We ran HSE06 on La4Se3O4 (space group Amm2, no. 38) and found that its unit-cell parameter a is 8.540 Å, its b is 4.093 Å, its unit-cell edge length c is 13.25 Å, its theoretical density is 6.143 g/cc and its mean distance to the closest neighbouring atom is 2.462 Å. Experimentally, it has a = 8.579 Å (single crystal, single-crystal X-ray diffraction, on the paper's own axes) and a density of 6.19 g/cm³ (single crystal, directly measured density). We ran r2SCAN on CdHg5S2Se4 (space group P1) and found that its theoretical density is 7.335 g/cc, its mean distance to the closest neighbouring atom is 2.599 Å, its unit-cell parameter a is 7.450 Å, its b is 7.454 Å, its unit-cell edge length c is 7.461 Å and its mean Cd–neighbor distance (4 nearest neighbors) is 2.608 Å. When B4As3P (space group Cm) is calculated with r2SCAN, the atomic volume is 13.2 Å3/atom. When the Ta-Ir-Co-Al compound TaIrCoAl (space group R3m, no. 160) is calculated with r2SCAN+rVV10, the atomic volume is 14.2 Å3/atom.